First-principles data

LiYGe (P-62m) by DFT-PBE => heat of formation -0.74 eV atom⁻¹
TiPbBr6 (R-3) by r2SCAN+rVV10 => V/N 30.2 Å³ per atom
BiMnO3 (R-3) by DFT-HSE06 => calculated energy gap 1.62 eV; vs experiment: BiMnO3 (monoclinic distorted perovskite, C2/c): band gap = 0.9 eV (powder, soft X-ray emission and absorption)
C14 Os2Hf by DFT-r2SCAN => ρ 18.74 g/cm^3, cohesive energy 7.96 eV atom⁻¹, Fermi-level density of states 0.85 per eV per atom
Nb2TaS6 (P-31m) by r2SCAN+rVV10 => V/N 19.5 Å³ per atom
FeLiSi (Pmmn), no spin by DFT-r2SCAN => heat of formation -0.02 eV atom⁻¹
RuK2N2 (I4/mmm) by DFT-PBE => V/N 22.1 Å³ per atom
otavite (CdCO3) (R-3c) by DFT-PBE => heat of formation -1.35 eV atom⁻¹; vs experiment: formation enthalpy = -750.6 kJ/mol, or -1.556 eV/atom
WO3 (R-3c) by DFT-r2SCAN => net magnetic moment μ 0.00 Bohr magnetons per atom
Zn8Ni8Mg6Ge7 (Fm-3m) by DFT-r2SCAN => V/N 14.6 Å³ per atom
Pm2O3 (R-3c) by DFT-r2SCAN (remark: 4f moments left out) => net magnetic moment μ 0.00 Bohr magnetons per atom
antifluorite PbMg2 by DFT-HSE06 => calculated energy gap 0.23 eV